Calculated properties

- monoclinic Ti2VSn2S10 (space group C2/m), nanosheet, 1 layer thick: DFT (LDA) density of states within about 0.2 eV of the Fermi energy 0.351 states/eV per atom, spin polarisation in the vicinity of the Fermi level 81.97 %, maximum local spin moment 0.951 μB
- CaSnO3 (space group R-3), Se substituting for O, 1 in 24: B3LYP computed maximum gap around the Fermi energy 4.016 eV, computed energy gap between occupied and unoccupied states 4.016 eV [measured: undoped CaSnO3 (R-3): band gap = 4.4 eV (powder, optical absorption)]
- triclinic La3AuS6 (110) (space group P-1), t_film = 10.7 Å: HISS+SOC computed E_g (direct) 2.006 eV
- orthorhombic Fe5Co6Ga (001) (space group Immm), t_film = 17.9 Å: DFT-PBEsol magnetic moment 1.90 μB/atom
- CoPbO6At (space group P312), neutral F interstitial, 27-atom cell: TASK M_tot per cell 1 μB, maximum local spin moment 0.338 μB
- rhombohedral Pt2NiSi4 (11-20) (space group R-3m), t_film = 9.4 Å: HISS computed bandgap energy 0.00 eV
- monoclinic Sr4Cu2Al3 (110) (space group C2/m), t_film = 15.5 Å: HSEsol (remark: doubtful: it includes the strain energy of another functional's geometry) specific surface energy 0.73 J m⁻²
- InGa2AsSb2 (space group Imm2), (010) surface, 12.9 Å film: DFT-PBEsol CBM depth below vacuum 4.10 eV
- hexagonal cadmium(II) oxide (10-10) (space group P6_3/m), t_film = 12.3 Å: DFT (r2SCAN) specific surface energy 0.59 J m⁻² [measured: CdO (Fm-3m): mean surface energy = 0.5 J/m² (rough surface enthalpy from heat of dissolution of powder, heat of solution calorimetry)]
- monoclinic Mg2CuPt11Ga2 (space group Cm), near configuration: DFT (r2SCAN) density of states within about 0.4 eV of the Fermi energy 0.617 states/eV per atom, E(pair) − E(isolated defects) -0.191 eV
- Pb3SnSe4, (110) thin film, parent-cubic {100} orientation, with a thickness of about 12 Å: DFT-PBEsol ionisation energy 4.25 eV
- rhombohedral Ti3Nb2Al2 (0001) (space group R-3m), t_film = 13.3 Å: DFT-PBEsol specific surface energy 2.65 J m⁻²
- tetragonal Mg5Y (101) (space group P4/mmm), t_film = 6.7 Å: hybrid DFT (HSE06) (remark: doubtful) density of states within about 0.2 eV of the Fermi energy 0.757 states/eV per atom
- tetragonal ordered CaSe0.5Te0.5 (space group P4/mmm), arsenic substitutional on selenium (As_Se), doped with 25% arsenic: DFT (r2SCAN) (remark: doubtful: differences from other cells or methods may come from unequal k-meshes, smearings or other settings) maximum local spin moment 0.523 μB
- Ti5In4Al (space group P4/mmm): DFT-PBEsol density of states within about 0.2 eV of the Fermi energy 0.871 states/eV per atom, Hill shear modulus 64.15 GPa, Hill Young's modulus E_H 161.5 GPa, elastic stiffness coefficient c11 199.7 GPa, elastic stiffness coefficient c12 54.75 GPa, elastic stiffness coefficient c13 82.99 GPa
- orthorhombic lanthanum vanadium trioxide (space group Pnma), chlorine substitutional on oxygen (Cl_O) (5-fold site), substituted fraction x = 1/24: hybrid DFT (HSE06) (remark: not the ground state) computed maximum gap around the Fermi energy 1.637 eV, computed energy gap between occupied and unoccupied states 1.637 eV, M_tot per cell 17 μB, maximum local spin moment 2.136 μB [measured: undoped LaVO3 (perovskite, Pnma): optical gap = 1.0 eV (approximate value)]